With DFT-r2SCAN, we obtain for Pt2MnGa in Fm-3m (on the lattice of Co2MnGa) a magnetic moment per atom of 1.00 μB/atom.
Calculations on Mg5Co9P7 in P-6, #174 with revPBE yield a calculated VBM–CBM gap of 0.00 eV.
Calculations on ZrC in P63/mmc (at 15 GPa) with DFT-r2SCAN yield a lowest ω_opt(Γ) (< 0 if imaginary) of 229.7 1/cm.
With DFT-PBE, we obtain for Li3SeS2 in P4/mmm (at 5 GPa) a ΔV/V0 of -8.544 %.
Calculations on rhombohedral YOF (+2.4% biaxial strain in the (0001) plane) with DFT-PBE yield a reciprocal of the direction-averaged inverse hole effective mass of 2.463 m_0.
With DFT-PBE, we obtain for Pb3SnTi2O9 in P4/mmm a formation enthalpy of -1.98 eV per atom.
Calculations on TiNb3O8 in P2/m, #10 (on the lattice of TiV3O8) with DFT-PBEsol yield a density of electronic states g(E) within roughly 0.4 eV on either side of the Fermi level of 0.417 states/eV per atom.
Calculations on CdZn2O3 in P3m1, #156 with PBE0@PBE yield a calculated VBM–CBM gap of 2.08 eV.
With DFT-PBEsol, we obtain for HfMoN2 in P-6m2, #187 a formation enthalpy of -1.08 eV per atom.
Calculations on orthorhombic ZnSiN2 in Pna21 (+0.75% uniaxial strain along [100]) with DFT-PBEsol yield a lowest ω_opt(Γ) (< 0 if imaginary) of 139.7 1/cm, a ⟨ε∞⟩ of 5.166 and a polarization-averaged long-wavelength refractive index of 2.273. In the lab, ZnSiN2 (Pna21) shows a refractive index of 2.205 (film, at 676.4 nm, along c, TE max guided mode, assumed to be n_z).
Calculations on GaB4N3As2 in Cm with GFN1-xTB (tight binding) (remark: doubtful: it relaxed to a cell whose proportions differ from the given one's by over 8%) yield a volume of 12.9 Å³/atom.
Calculations on ZnIn2Se4 in I-4, #82 (+2% biaxial strain in the (001) plane) with DFT-PBE yield a unit-cell parameter a of 5.926 Å, a c-axis lattice parameter of 11.54 Å, a mass density of 5.006 g/cm^3, an avg. NN distance rNN of 2.552 Å, a min. In–1NN distance of 2.640 Å and a maximum first-shell In–neighbour separation r_max of 2.650 Å. When unstrained ZnIn2Se4 (defect chalcopyrite, I-4) is measured, a = 5.711, c = 11.42 Å (298 K) and the density is 5.36 g/cm³ (298 K).
With r2SCAN+D3(BJ), we obtain for MoReS3Se in Pm, #6 a volume of 18.3 Å³/atom.
With HSE06@PBE, we obtain for tetragonal YOCl in P4/nmm (+1.5% biaxial strain in the (110) plane) a calculated VBM–CBM gap of 6.68 eV.
Calculations on Cs2SeBr6 in Fm-3m (+1.2% uniaxial strain along [111]) with DFT-PBEsol yield a unit-cell parameter a of 10.70 Å, a mass density of 4.465 g/cm^3, an avg. NN distance rNN of 2.843 Å, a min. Br–1NN distance of 2.578 Å, a maximum first-shell Br–neighbour separation r_max of 2.578 Å and an average lateral strain of -0.232 %.
Calculations on BaAl4 in I4/mmm, #139 (+1.5% biaxial strain in the (001) plane) with PBE+D3 yield a calculated VBM–CBM gap of 0.00 eV.
Calculations on MnCoB2 in Pmn2_1, #31 with DFT-PBE yield a formation enthalpy of -0.42 eV per atom.
Calculations on TlCu2Br3 in Cmcm, #63 with AM05 yield a calculated VBM–CBM gap of 2.07 eV.
Calculations on In2Al3N5 in R3m with DFT-PBEsol yield a unit-cell parameter a of 3.258 Å, a c-axis lattice parameter of 40.46 Å, a mass density of 5.099 g/cm^3, an avg. NN distance rNN of 1.932 Å, a min. Al–1NN distance of 1.859 Å and a maximum first-shell Al–neighbour separation r_max of 1.972 Å.
Calculations on 6R-PbI2 in R-3m, #166 with r2SCAN+rVV10 yield a calculated VBM–CBM gap of 2.60 eV. Measurements on PbI2 (P-3m1) find a band gap of 2.55 eV (a direct gap, at about 4 K, from the exciton series).
Calculations on Co2InCu in Cm, #8 with BLYP yield a magnetic moment per atom of 0.61 μB/atom.
With Stillinger-Weber (force field), we obtain for Hg4S3Se in P3m1, #156 a B0 of 64 GPa.
Calculations on RbYAg8 in C2/m, #12 with DFT-PBE yield a mass density of 7.367 g/cm^3, an avg. NN distance rNN of 2.895 Å, a unit-cell parameter a of 13.65 Å, a b of 4.509 Å, a c-axis lattice parameter of 7.971 Å and a conventional unit cell angle β of 107.7 degrees.
Calculations on BaPbZr2O6 in Pmm2 with DFT-r2SCAN yield a volume of 14.8 Å³/atom.